First-principles data

Formula; Space group; System; Method; Result; experimental value
KPt6TlB2; P6/mmm; -; r2SCAN+rVV10; B0 162 GPa; -
Mg2Si2AsP3; C2; -; the study of doping limits (r2SCAN, against HSE06's band edges); "n-type doping limit below the CBM -0.28 eV; p-type doping limit above the VBM 0.31 eV; lower of the n-type and p-type doping limits -0.28 eV"; -
K3DyAs2S8; C2/c; -; r2SCAN+rVV10; formation energy per atom -1.08 eV/atom; -
CaBi2Te4; R-3m, rhombohedral; -; DFT-r2SCAN; "ρ 6.44 g/cc; formation energy with respect to competing phases 22 meV atom⁻¹; cohesive energy per atom 2.96 eV/atom"; -
La16LuBi15O48; R3, rhombohedral; -; B3LYP; total magnetic moment per atom 0.00 Bohr magnetons per atom; -
Cd3ZnTe4; I-42m, tetragonal; Ge-on-Te substitution; r2SCAN+rVV10, against HSE06's band edges; "donor CTL below the CB minimum 1.44 eV; acceptor CTL w.r.t. VBM 0.70 eV; distance of the deepest charge transition level from the closer band edge 0.70 eV"; -
ScIn2; Cmmm; (131) surface; DFT-r2SCAN; r²SCAN adsorption energy E_ads of molecularly adsorbed NH3 -1.05 eV; -
BaMg2V2O8; I41/acd, tetragonal; -; r2SCAN+U; atomic volume 12.5 Å3/atom; volume = 12.55 Å³/atom (diffraction)